First-principles data

GGA-PBEsol predicts that MgCu2TiTe4 in Fmm2, no. 42 has an atomic volume of 28.0 Å^3/atom. HSE predicts that V2Ni3 in Cmcm, no. 63 (remark: doubtful) has an atomic volume of 11.6 Å^3/atom. PET-MAD-S 1.6 (machine-learned potential) gives ZrAgGe2 in P4/nmm, no. 129 an atomic volume of 18.1 Å^3/atom. r²SCAN gives ScNb3C2P2 in P3m1, no. 156 (+0.5% uniaxial strain parallel to [1-100]) an atomic volume of 14.0 Å^3/atom. GGA-PBEsol predicts that SrNiSO6 in P312, no. 149 ((0001)-plane biaxial strain: -0.5%) has an atomic volume of 11.3 Å^3/atom. HSE gives CuInTe2 in Pmn21, no. 31 an atomic volume of 30.7 Å^3/atom. Experimentally, CuInTe2 (I-42d) has a volume of 29.33 Å³/atom (diffraction). GGA-PBEsol gives Sr4PdAu3 in Pmm2, no. 25 (-0.75% uniaxial strain parallel to [001]) an atomic volume of 27.9 Å^3/atom. GGA-PBEsol predicts that Cs2NaNbOH5 in I4mm, no. 107 has an atomic volume of 17.6 Å^3/atom. GGA-PBEsol gives Nb3SnTe6 in P6322, no. 182 an atomic volume of 28.2 Å^3/atom. r²SCAN gives AuCu2Al in P21/m an atomic volume of 13.8 Å^3/atom. rev-vdW-DF2 predicts that MoPbO2 in P3m1, no. 156 has an atomic volume of 14.5 Å^3/atom. r²SCAN predicts that Ca2Si3O8 in C2/m, no. 12 ((001)-plane biaxial strain: -0.5%) has an atomic volume of 10.4 Å^3/atom. rSCAN predicts that InPS3 in Immm, no. 71 has an atomic volume of 24.7 Å^3/atom. r²SCAN gives FeSi-type RuSi in P213 (-0.75% biaxial strain in the (111) plane) an atomic volume of 12.9 Å^3/atom. GGA-PBEsol predicts that BaSrPb2Se4 in P2/m, no. 10 has an atomic volume of 30.6 Å^3/atom. mBEEF gives KCoO2 in P63/mmc, no. 194 an atomic volume of 11.2 Å^3/atom. When KCoO2 (P4/nmm) is measured, the volume is 14.36 Å³/atom (diffraction). r²SCAN gives Cr4Fe2AlGa in Pmmn, no. 59 ((010)-plane biaxial strain: -1%) an atomic volume of 11.2 Å^3/atom. GGA-PBEsol gives Sr2PtPd3Ga4 in P-4m2, no. 115 an atomic volume of 19.6 Å^3/atom. r²SCAN predicts that RuCo3Al4 in P4/mmm, no. 123 has an atomic volume of 11.8 Å^3/atom. r²SCAN gives WIr5 in Amm2 an atomic volume of 14.5 Å^3/atom. r²SCAN predicts that Ti2Ru7 in Fmmm, no. 69 (+0.5% uniaxial strain parallel to [001]) has an atomic volume of 14.6 Å^3/atom. rVV10 predicts that C6H12O6Re2S2 in P-1 (at 4 GPa) has an atomic volume of 9.5 Å^3/atom. As measured, C6H12O6Re2S2 (P-1) at ambient pressure has a volume of 11.32 Å³/atom (173 K, diffraction). MACE-MPA-0 (machine-learned potential) gives Ca2YSe3 in P-3m1 an atomic volume of 25.4 Å^3/atom. HSE predicts that HfPtGe in Pnma, no. 62 ((010)-plane biaxial strain: +0.5%) has an atomic volume of 16.9 Å^3/atom.